r²SCAN+rVV10 gives TlAu3I4 (P-1) a V/N of 34 Å^3/atom. r²SCAN gives CeMn2Ge2N (#123) a V/N of 16 Å^3/atom. r²SCAN+U gives orthorhombic Ca<sub>2</sub>CoO<sub>4</sub> (Pnma, No. 62) a V/N of 14 Å^3/atom. r²SCAN+U gives Cs2CoO3 (Cc) a V/N of 24 Å^3/atom. PBE gives CuReO4 (I-4) a V/N of 26 Å^3/atom. r²SCAN+rVV10 predicts that Na4TlBr5 (I4/m) has a V/N of 28 Å^3/atom. r²SCAN predicts that tetragonal La<sub>3</sub>Ce<sub>4</sub>Th<sub>4</sub> (I4/mmm, No. 139) has a V/N of 31 Å^3/atom. r²SCAN+rVV10 gives cubic CaMn<sub>7</sub>O<sub>12</sub> a V/N of 10 Å^3/atom. Experimentally, CaMn7O12 (R-3) has a volume of 9.98 Å³/atom (diffraction). r²SCAN+rVV10 gives defect stannite ZnIn<sub>2</sub>Se<sub>4</sub> (I-42m, No. 121) a V/N of 27 Å^3/atom. When ZnIn2Se4 (I-4) is measured, the volume is 26.60 Å³/atom (diffraction). PBE predicts that NaCo4S4 (I4/m) has a V/N of 16 Å^3/atom. r²SCAN predicts that hexagonal LiScAs (P6<sub>3</sub>/mmc, No. 194) has a V/N of 16 Å^3/atom. r²SCAN+rVV10 predicts that β-PbF<sub>2</sub> has a V/N of 17 Å^3/atom. In experiments on it, the volume is 18.02 Å³/atom (diffraction). r²SCAN predicts that monoclinic SrMgTiO<sub>4</sub> (C2/m, No. 12) has a V/N of 12 Å^3/atom. r²SCAN gives orthorhombic NpCoB<sub>4</sub> (Cmmm, No. 65) a V/N of 10 Å^3/atom. r²SCAN predicts that hexagonal TaVH<sub>2</sub>Se<sub>4</sub> (P-6m2, No. 187) has a V/N of 17 Å^3/atom. r²SCAN gives trigonal Li<sub>2</sub>NdTe<sub>2</sub> (P-3m1, No. 164) a V/N of 27 Å^3/atom. r²SCAN gives monoclinic NaTa<sub>3</sub>BS<sub>4</sub> (Pm, No. 6) a V/N of 18 Å^3/atom. r²SCAN+U predicts that tetragonal LiSrCoO<sub>3</sub> (P4/mmm, No. 123) has a V/N of 12 Å^3/atom. r²SCAN gives triclinic Ag<sub>2</sub>RuO<sub>2</sub>(AsO<sub>4</sub>) (P-1, No. 2) a V/N of 13 Å^3/atom. PBE gives α-Ta a V/N of 18 Å^3/atom. Experimentally, it has a volume of 18.06 Å³/atom (diffraction). r²SCAN predicts that KBiPt2O6 (C2/m) has a V/N of 17 Å^3/atom. PBE predicts that monoclinic Rb<sub>3</sub>BiBr<sub>6</sub> (P2<sub>1</sub>/c, No. 14) has a V/N of 42 Å^3/atom. r²SCAN predicts that EuZnSn (P63/mmc) has a V/N of 26 Å^3/atom. r²SCAN gives hexagonal SrHgBi (P-6m2, No. 187) a V/N of 34 Å^3/atom.